orthorhombic LaNiSi2 (space group Cmcm, orthorhombic), (110)-oriented surface, non-spin-polarized; DFT (r2SCAN); surface formation energy: 1.35 J/m^2
CdGeN2 (space group I-42d); DFT (r2SCAN); formation enthalpy: -0.10 eV per atom
orthorhombic DyPd2Ga (space group Pnma, orthorhombic); DFT (r2SCAN); mass per unit volume: 10.21 g/cc; formation energy ΔE_cp relative to the most competing phases: -18 meV/atom; density of states at the Fermi level: 0.54 per eV per atom
HgTi3N2 (space group P63/mmc), face: (0 0 1), rich: N; DFT (PBEsol); γ_(001) (most stable termination, N-rich limit): 0.82 J/m^2; (001) work function (most stable termination, N-rich limit): 4.62 eV
tetragonal Tl5Ag4Te4 (space group I4/m, tetragonal); r2SCAN+rVV10; mass per unit volume: 8.86 g/cc; formation energy ΔE_cp relative to the most competing phases: 39 meV/atom; atomization energy per atom: 2.86 eV per atom; density of states at the Fermi level: 0.15 per eV per atom
Sc6GeSe5 (space group C2/m); r2SCAN+rVV10; compression modulus: 87 GPa
orthorhombic MgF2 (magnesium fluoride) (space group Pbca, orthorhombic); DFT (r2SCAN); compression modulus: 97 GPa [experiment: MgF2 (rutile, P42/mnm): bulk modulus = 101.5 GPa (single crystal, 293 K, adiabatic, Hill average from single-crystal constants, ultrasonic pulse)]
La7Cu16InO32 (space group C2); hybrid DFT (HSE06); site magnetic moment (max.): 0.71 Bohr magnetons; J_s: 0.00 T; energy gain of the FM state over the most stable alternative spin configuration: -1 meV per magnetic atom
hexagonal Hf6CoGa2 (space group P-62m, hexagonal), (11-20)-oriented surface, non-spin-polarized; DFT (r2SCAN); surface formation energy: 1.90 J/m^2
orthorhombic Ba2GeSe4 (space group Pnma, orthorhombic); r2SCAN+rVV10; V/N: 30.4 Å³ per atom [experiment: Ba2GeSe4 (P21/m): volume = 30.72 Å³/atom (diffraction)]
rhombohedral Er2GaAl3 (space group R-3m, rhombohedral), (11-26)-oriented surface; DFT (r2SCAN); WF: 3.74 eV
monoclinic Hf2NiGe (space group P21/m, monoclinic); DFT (r2SCAN); G: 78 GPa; Young's modulus E: 201 GPa
Cu2MgSiTe4 (space group I-4), neutral Te vacancy, Te-rich; r2SCAN+rVV10; E_f: 2.45 eV
monoclinic Li23CuNb8O32 (space group Cm, monoclinic), gap: HSE06, wavelength: 589, thickness: 500; r2SCAN with independent particles and HSE06's gap; polarization-dependent absorption edge shift: 0.15 eV; linear absorption coefficient at a wavelength of 589 nm: 0.00 per μm; photovoltaic efficiency limit for an absorber thickness of 500 nm: 1.6 %; independent-particle electronic dielectric constant: 3.89; Abbe's number: 30.4
monoclinic Tb5Se6 (space group C2/m, monoclinic), neutral Se vacancy (VSe), Se-rich chemical potentials; r2SCAN+rVV10; E_f: 4.80 eV
monoclinic La7Cu16ScO32 (space group C2, monoclinic), (20-1)-oriented surface; DFT (r2SCAN) (remark: may be polar); surface formation energy: 1.18 J/m^2